Calculated properties

NbPS [Immm, #71] | DFT-PBEsol | average volume per atom 15.8 A^3/atom [lab value: volume 16.08 Å³/atom (diffraction)]
Ba2CdBi2 intermetallic [Cmc21, #36] | SevenNet-l3i5 (machine-learned potential) | arithmetic mean of the Voigt and Reuss shear moduli 6.10 GPa | polycrystalline Young's modulus (Hill) 16.55 GPa | highest Gamma-point phonon wavenumber of the calculated cell 90.36 1/cm | VRH Poisson's ratio 0.358 | longitudinal acoustic velocity (polycrystalline average) 2.085 km s⁻¹ | transverse wave speed cT in a polycrystalline solid 0.982 km s⁻¹
Ti3C [Immm] | MS1 | average volume per atom 14.7 A^3/atom
InLaYAl [F-43m] | PET-MAD-S 1.6 (machine-learned potential) | min. optical phonon freq. at Γ (imag. as negative) 108.6 1/cm
TiTaAl [P63/mmc] | MS2 | average volume per atom 16.4 A^3/atom
gallium nitride (GaN), +3% biaxial strain in the (10-10) plane, other dimensions held | DFT (r2SCAN) | avg. NN distance rNN 1.972 angstrom | shortest Ga–X distance (X in the first shell) 1.972 angstrom | maximum first-shell bond length around gallium 2.003 angstrom
ZrTi3S8 [R-3m], at 6 GPa | DFT (r2SCAN) | change in cell volume -9.098 %
ordered Ta0.2Nb0.8 [I4/mmm, #139] | DFT (r2SCAN) | ρ_calc 10.19 g/cm^3 | avg. NN distance rNN 2.856 angstrom | lattice constant a 3.303 angstrom | cell length c 16.52 angstrom | mean first-shell distance at the Nb site 2.981 angstrom
ZnMoO4 [P2/c] | hybrid DFT (HSE06) | min. optical phonon freq. at Γ (imag. as negative) 81.08 1/cm
C2H3CuClN [P21/m, #11] | r2SCAN+D3(BJ) | calculated lowest direct band-gap energy E_dir 2.931 eV
sodium iridium fluoride (NaIrF6) [R-3m, #166] | DFT (r2SCAN) | magnetic moment per atom 0.25 μB/atom
TaMn4Os intermetallic [F-43m, #216] | hybrid DFT (HSE06) | average volume per atom 12.0 A^3/atom
CsRb2AsF6 [R3, #146] | DFT-PBEsol | elastic stiffness c13 19.41 GPa | elastic stiffness c33 25.35 GPa | elastic stiffness c44 12.95 GPa | VRH Poisson's ratio 0.345 | longitudinal acoustic velocity (polycrystalline average) 3.019 km s⁻¹ | transverse wave speed cT in a polycrystalline solid 1.469 km s⁻¹
copper manganese arsenide (CuMnAs) [P4/nmm, #129], -1% biaxial strain in the (001) plane | PBEsol+DMFT (remark: not the ground state) | largest local d moment surviving at long times in the paramagnet 2.809 Bohr magnetons | largest equal-time local magnetic moment of any d shell 3.130 Bohr magnetons
TaTiVCu intermetallic [Ama2, #40] | SevenNet-0 (machine-learned potential) | transverse wave speed cT in a polycrystalline solid 2.108 km s⁻¹ | θD^el 285.8 K
gold cobalt palladium arsenide (AuCoPd2As2) [P-4m2, #115] | r2SCAN+rVV10 | magnetic moment per atom 0.27 μB/atom
VCu2 intermetallic [Immm, #71] | DFT-PBEsol | VRH Poisson's ratio 0.370 | longitudinal acoustic velocity (polycrystalline average) 5.552 km s⁻¹ | transverse wave speed cT in a polycrystalline solid 2.521 km s⁻¹ | θD^el 371.5 K
radium lanthanum ruthenium oxide (Ra2LaRuO6) [Fm-3m, #225] | DFT-PBEsol (remark: not the ground state) | arithmetic mean of the Voigt and Reuss shear moduli 56.80 GPa | polycrystalline Young's modulus (Hill) 149.3 GPa | elastic stiffness c11 257.9 GPa | elastic stiffness c12 72.17 GPa | elastic stiffness c44 40.41 GPa | VRH Poisson's ratio 0.314
scandium aluminum antimonide (ScAl4Sb5) [I-4, #82] | HLE17 | hole effective mass mh* harmonically averaged over directions 0.582 mₑ
MgSn2 intermetallic [R-3m, #166] | vdW-DF2 | average volume per atom 32.2 A^3/atom
alpha-cristobalite SiO2 [P41212], +1% biaxial strain in the (110) plane | PET-MAD-S 1.6 (machine-learned potential) | elastic strain energy 0.443 meV per atom | average in-plane stress (tensile positive) 0.488 GPa
zinc tin telluride (Zn4SnTe5) [I4/mmm, #139] | DFT (r2SCAN) | average volume per atom 25.3 A^3/atom
NaInGeO4 [I-4, #82] | hybrid DFT (HSE06) | calculated lowest direct band-gap energy E_dir 4.442 eV
CuYSn intermetallic [P63mc, #186] | AM05 | average volume per atom 20.8 A^3/atom